PET-OMat-S (machine-learned potential) run on LaCo2Ge2 in I4/mmm finished: mean atomic volume = 17.3 Å³ per atom
r2SCAN run on CaAgZnSi2 (calcium silver zinc silicide) in F222, chemically ordered, F222 finished: mean atomic volume = 18.4 Å³ per atom
r2SCAN run on YNbN2 (yttrium niobium nitride) in P3m1, P3m1 ordering, 25% unlike pairs finished: mean atomic volume = 12.3 Å³ per atom
r2SCAN run on Mg2SnCdSe4 in C2/m finished: mean atomic volume = 22.9 Å³ per atom
HSE06+D3 run on BiAsSe3 in R3m finished: mean atomic volume = 25.8 Å³ per atom
PBEsol run on AgTmS2 in R-3m finished: mean atomic volume = 19.7 Å³ per atom
PBEsol run on Zr3Ru2Cu intermetallic in Cmmm finished: mean atomic volume = 16.8 Å³ per atom
HSE03+SOC run on IrGa2Al6 intermetallic in P-62m finished: mean atomic volume = 16.6 Å³ per atom
r2SCAN run on Ta4VW intermetallic in C2/m finished: mean atomic volume = 17.0 Å³ per atom
r2SCAN run on Ag2 Sb1 Sc1 Se4 in Ama2 finished: mean atomic volume = 28.8 Å³ per atom
PET-OMat-S (machine-learned potential) run on Sc3RhCo2 intermetallic in I4/mmm, I4/mmm ordering, 56% unlike pairs finished: mean atomic volume = 15.8 Å³ per atom
r2SCAN+D3(BJ) run on Sn2CdS3 in Cmmm, Amm2 order finished: mean atomic volume = 22.6 Å³ per atom
vdW-DF-cx run on Br1 F3 Rb4 in Pmmm finished: mean atomic volume = 27.8 Å³ per atom
Vashishta (force field) run on 36H-SiC in P3m1, +1% biaxial strain in the (0001) plane finished: mean atomic volume = 10.5 Å³ per atom [experiment: unstrained SiC (P3m1): volume = 10.33 Å³/atom (diffraction)]
PBEsol run on KBaTa2O6 in Fm-3m finished: mean atomic volume = 13.1 Å³ per atom
r2SCAN run on Pb2 S1 Se3 Sn2 in P3m1, at 4.5 GPa finished: mean atomic volume = 31.1 Å³ per atom
PET-OMat-S (machine-learned potential) run on copper dibromide in Pa-3 finished: mean atomic volume = 22.2 Å³ per atom [experiment: CuBr2 (C2/m): volume = 25.58 Å³/atom (293 K, diffraction)]
r2SCAN run on HfZrCoSi2 (hafnium zirconium cobalt silicide) in C2/m finished: mean atomic volume = 15.6 Å³ per atom
r2SCAN run on NbHf2O6 (niobium hafnium oxide) in P42/mnm finished: mean atomic volume = 12.2 Å³ per atom
r2SCAN run on Au2ZnGa3 intermetallic in Pn-3m finished: mean atomic volume = 18.5 Å³ per atom
r2SCAN+D3(BJ) run on TiMo2S8 (titanium molybdenum sulfide) in P-3m1, at 2 GPa finished: mean atomic volume = 21.9 Å³ per atom
r2SCAN run on Zr2RuCo intermetallic in R-3m (remark: not the ground state) finished: mean atomic volume = 17.0 Å³ per atom
PBEsol run on CsLiO2 (cesium lithium oxide) in C2/c finished: mean atomic volume = 19.3 Å³ per atom
PET-MAD-S 1.6 (machine-learned potential) run on Be8CoIrAl2 intermetallic in P-4m2 finished: mean atomic volume = 9.1 Å³ per atom